Calculated properties

Q: What does rev-vdW-DF2 give for GePBr (space group P63mc) (remark: without LO-TO splitting)?
A: The ω_max(Γ) is 337 1/cm.

Task: estimate the LDA result for NbSSe (space group P3m1) (on the lattice of MoSSe).
Answer: electronic density of states near the Fermi level (within about 0.2 eV) 0.918 states/eV per atom

Q: What does r2SCAN+D3(BJ) give for monoclinic C₄H₉NO₄Se (space group Pc, monoclinic) (external pressure of 2 GPa) (remark: doubtful)?
A: The conduction-band effective mass is 2.06 m_0.

Task: estimate the HSE06 result for monoclinic Cs₄CdZnSn₂ (space group C2/m, monoclinic).
Answer: theoretical E_g^dir 0.814 eV

Task: estimate the MACE-MPA-0 (machine-learned potential) result for tetragonal LuCr₂Ga₂ (space group I4/mmm, tetragonal).
Answer: frequency of the lowest Γ-point optical mode (negative values denote imaginary frequencies) -92.35 1/cm

Task: estimate the PBEsol result for CuAg3Cd2Ge2S2Te6 (space group P1) (at 8 GPa) (remark: doubtful: this method may have relaxed the cell to another structure than the given one).
Answer: volume 21.9 Å³/atom

Task: estimate the PBEsol result for cubic Sc₂Ti₆N (space group Fm3̄m, cubic) (uniaxial strain ∥ [001]: -3%).
Answer: volume 16.2 Å³/atom

Experiment gives AgAlS2 (P3m1) a volume of 18.14 Å³/atom (diffraction).
Task: estimate the PET-MAD-S 1.6 (machine-learned potential) result for tetragonal AgAlS₂ (space group P4₂/m, tetragonal).
Answer: volume 27.4 Å³/atom

Q: What does HSE12s give for orthorhombic Zr₄Ti₂NbBi (space group Amm2, orthorhombic)?
A: The volume is 21.2 Å³/atom.

Q: What does PET-OMAD-S (machine-learned potential) give for monoclinic Al₅GaNP₃As₂ (space group Pm, monoclinic)?
A: The incompressibility is 82 GPa.

Task: estimate the LDA result for tetragonal AuAlTiSe₄ (space group I4̄, tetragonal).
Answer: heat of formation -0.62 eV atom⁻¹

Task: estimate the HSE06 result for monoclinic SbAs₃Te₆ (space group P2₁/m, monoclinic) (+2.4% isotropic strain within the (001) plane).
Answer: theoretical E_g^dir 0.778 eV, E_strain 4.451 meV per atom and average in-plane stress (σ_xx + σ_yy)/2 (tensile > 0) 0.911 GPa

Q: What does PBEsol give for hexagonal HfTiP (space group P6̄2m, hexagonal) (uniaxial strain ∥ [112̄0]: +0.5%)?
A: The electronic density of states near the Fermi level (within about 0.2 eV) is 0.880 states/eV per atom, the E_strain is 0.284 meV per atom and the uniaxial stress (tension positive) is 1.187 GPa.

Task: estimate the PET-OMAD-S (machine-learned potential) result for tetragonal Al₂LaSi₂ (space group P4/mmm, tetragonal).
Answer: heat of formation -0.40 eV atom⁻¹

Task: estimate the PBEsol+DMFT result for tetragonal YPd₆Sb (space group P4/mmm, tetragonal).
Answer: largest long-lived d-shell local moment in the paramagnetic state 0.021 μB, largest instantaneous d-shell moment m_inst 0.682 μB and quasiparticle mass renormalisation 1.026

Q: What does PBEsol give for Co2Pd2Cu3 (space group Imm2)?
A: The net spin moment is 0.58 μB/atom.